* tetragonal Hf2Ni (No. 140): GGA-PBEsol volume 17 A^3/atom; vs experiment: volume = 17.95 Å³/atom (diffraction)
* tetragonal ZrSiC2 (No. 123): GGA-PBEsol volume 11 A^3/atom
* B1 NaH: r²SCAN volume 14 A^3/atom; vs experiment: volume = 14.53 Å³/atom (diffraction)
* HfZr3O8 (C222), +0.75% biaxial strain in the (001) plane: MACE-MPA-0 (machine-learned potential) volume 15 A^3/atom
* orthorhombic FeNiB2 (No. 31), +2% biaxial strain in the (001) plane: GGA-PBEsol volume 8 A^3/atom
* Sn6GeSi9 (R3m), -1% uniaxial strain along [11-20]: PET-MAD-S 1.6 (machine-learned potential) volume 25 A^3/atom
* hexagonal Co3NiCu3Zn (No. 187): GGA-PBEsol volume 11 A^3/atom
* orthorhombic MgSb2O6 (No. 65): r²SCAN volume 11 A^3/atom; vs experiment: MgSb2O6 (P42/mnm): volume = 10.97 Å³/atom (diffraction)
* Y4Se3 (R-3m): GGA-PBE volume 26 A^3/atom
* tetragonal Sr3Hf2NbO9 (No. 123): SevenNet-0 (machine-learned potential) volume 14 A^3/atom
* Nb: LAK volume 19 A^3/atom; vs experiment: volume = 17.98 Å³/atom (diffraction)
* Sc2InN3 (P-3m1), at 4.5 GPa: GGA-PBE volume 12 A^3/atom
* YRh2Si2 (I4/mmm), at 2 GPa: GGA-PBEsol volume 16 A^3/atom
* monoclinic SnSiO4 (No. 5): MACE-MPA-0+D3(BJ) (machine-learned potential) volume 18 A^3/atom
* monoclinic HfZrMo2O8 (No. 10): GGA-PBE volume 11 A^3/atom
* tetragonal Hf3ZrO8 (No. 121), -1% uniaxial strain along [001]: GGA-PBEsol volume 11 A^3/atom